Computed values

crystal  space group  case  functional  remark  volume [Å³/atom]  experimental value
orthorhombic Hf2 O6 Ti1  C222, No. 21  -  PET-OMat-S (machine-learned potential)  -  23  -
InGa3TeSe3  P3m1  -  r2SCAN+rVV10  -  27  -
karrooite (MgTi2O5)  Cmcm  +0.5% biaxial strain in the (001) plane  GFN1-xTB (tight binding)  -  10  unstrained MgTi2O5 (Cmcm): volume 11.37 Å³/atom (diffraction)
Ti2PtNiSi2  P21/m  -  SevenNet-l3i5 (machine-learned potential)  -  14  -
tetragonal Ir1 Na4 O4  I4/m, No. 87  -1.2% uniaxial strain along [110]  DFT (LDA)  -  12  -
beta-trilithium antimonide  -  -2.4% biaxial strain in the (111) plane  MACE-MPA-0 (machine-learned potential)  -  17  unstrained Li3Sb (Fm-3m): volume 17.75 Å³/atom (diffraction)
orthorhombic Nb1 O8 Ta2 W1  Imm2, No. 44  +1.6% biaxial strain in the (001) plane  PET-MAD-S 1.6 (machine-learned potential)  -  12  -
tetragonal barium iron arsenide  I4/mmm, No. 139  -  DFT-PBE  doubtful  20  volume 20.43 Å³/atom (293 K, diffraction)
NbWMo2S8  Pmm2  at 6 GPa  PBE+D3(BJ)  -  16  -
rock-salt potassium bromide  Fm-3m, No. 225  -  DFT-r2SCAN  -  36  volume 35.69 Å³/atom (diffraction)
trigonal Ga1 In1 N3 Sc1  P3m1, No. 156  -0.8% biaxial strain in the (10-10) plane  SCAN  -  11  -
monoclinic Ca1 H6 Hf1  C2/m, No. 12  -  PET-OMAD-S (machine-learned potential)  -  8  -
tetragonal Fe1 Mn1 Ni6  P4/mmm, No. 123  -  DFT-PBE  -  11  -
orthorhombic B2 Co1 Fe1  Pmc21, No. 26  -  PET-OMat-S (machine-learned potential)  -  8  -
orthorhombic Ge3 Si2 Sn3  Pmm2, No. 25  +2% uniaxial strain along [010]  PBE+D3(BJ)  -  27  -
monoclinic silicon(IV) selenide  C2, No. 5  -2% biaxial strain in the (001) plane  PET-OMAD-S (machine-learned potential)  -  30  unstrained SiSe2 (Ibam): volume 28.25 Å³/atom (diffraction)